Simulation summary

ordered In0.5Ga0.5N [R3m, no. 160], +1.2% strain applied along the [0001] axis by PBEsol -> min. optical phonon freq. at Γ (imag. as negative) 103.2 cm⁻¹, average κL at room temperature 69.76 W/mK, κph(300 K) perpendicular to the c axis 75.14 W/mK, c-axis phonon thermal conductivity κph at room temperature 59.00 W/mK, direction-averaged lattice contribution to the thermal conductivity at room temperature with every element isotopically pure 73.66 W/mK
Hf2ZrC2N [P-3m1] by PBE -> DOS within ~0.2 eV of EF 0.166 states/eV per atom
PtGa [P213, no. 198], fixed PtAl cell by PBEsol -> DOS within ~0.2 eV of EF 0.201 states/eV per atom
ZnSiN2 [P3m1], at 1.5 GPa by SCAN -> me* 0.26 mₑ
InAl2P2As [I-4m2, no. 119], under biaxial strain of -1.5% in the (001) plane by PET-OMAD-S (machine-learned potential) -> average κL at room temperature 22.90 W/mK, κph(300 K) perpendicular to the c axis 26.14 W/mK, direction-averaged lattice contribution to the thermal conductivity at room temperature with every element isotopically pure 22.94 W/mK
CaScSiH [P-6m2, no. 187] by r2SCAN -> calculated energy band gap 0.00 eV
GaBP2 [P3m1, no. 156], P = 1.5 GPa by LDA -> calculated energy band gap 0.20 eV
ordered Sc0.75Al0.25N [I4/mmm, no. 139], under biaxial strain of -1% in the (001) plane by optB88-vdW (remark: doubtful) -> me* 0.22 mₑ
wurtzite AlSb by PBE -> me* 0.15 mₑ [experimental value: AlSb (zincblende, F-43m): electron mass 0.39 m_e]
calcite LuBO3 by PET-OMAD-S (machine-learned potential) -> cell volume per atom 11.6 Å^3/atom [experimental value: volume 11.31 Å³/atom (diffraction)]
InI [Cmcm, no. 63] by PET-OMAD-S (machine-learned potential) -> min. optical phonon freq. at Γ (imag. as negative) 30.47 cm⁻¹
rhombohedral Sb, under biaxial strain of +2% in the (0001) plane by vdW-DF-cx (remark: doubtful: the k-mesh, or the interpolation on it, may be too coarse) -> DOS within ~0.2 eV of EF 0.062 states/eV per atom
InAlN2 [P3m1] by PET-MAD-S 1.6 (machine-learned potential) -> cell volume per atom 12.9 Å^3/atom
Ti3CN2 [I4/mmm, no. 139] by optB88-vdW (remark: doubtful: it includes the strain energy of another functional's geometry) -> ΔEf -1.71 eV atom⁻¹
collapsed tetragonal CaFe2As2 [I4/mmm, no. 139] by PBEsol (remark: without LO-TO splitting) -> top zone-centre optical mode 334 cm⁻¹
NbAs [I41md, no. 109] by PBEsol -> bulk modulus B 178 GPa [experimental value: bulk modulus 179.6 GPa (tetragonal, powder, 300 K, high-pressure XRD)]
tetragonal YC2, -1% strain applied along the [001] axis by PET-OMat-S (machine-learned potential) (remark: without LO-TO splitting) -> top zone-centre optical mode 1655 cm⁻¹
hcp Tc [P63/mmc] by PBE -> DOS within ~0.2 eV of EF 1.061 states/eV per atom, mean Fermi speed 5.142 10⁵ m/s, unscreened plasma energy averaged over polarisation directions 8.116 eV, free-carrier plasma energy in the ab plane 7.542 eV, intraband plasma frequency ωp (E ∥ c) 9.157 eV, ρ0λ averaged over transport directions 4.891 10⁻¹⁶ Ω m²
ZrSi2N3 [P-3m1, no. 164] by PBE -> calculated energy band gap 0.00 eV
hexagonal H2CdO2, -2.4% biaxial (0001) strain at constant perpendicular cell length by r²SCAN0 -> calculated energy band gap 4.46 eV [experimental value: H2CdO2 (P-3m1): band gap 4.45 eV (nanostructure, 40 nm, optical absorption)]
YScAl2N4 [P4mm, no. 99] by PET-OMat-S (machine-learned potential) -> cell volume per atom 11.2 Å^3/atom
hexagonal graphite (C) by GFN1-xTB (tight binding) -> cell volume per atom 8.6 Å^3/atom [experimental value: volume 8.82 Å³/atom (diffraction)]
half-Heusler ScNiSb by WC (remark: doubtful: the gap is so narrow that the bands may be inverted) -> me* 0.82 mₑ
ordered Zr0.5Ti0.5O2 [I-4m2, no. 119] by PBEsol -> largest normal-mode wavenumber at the simulation cell's Brillouin-zone center 831.0 cm⁻¹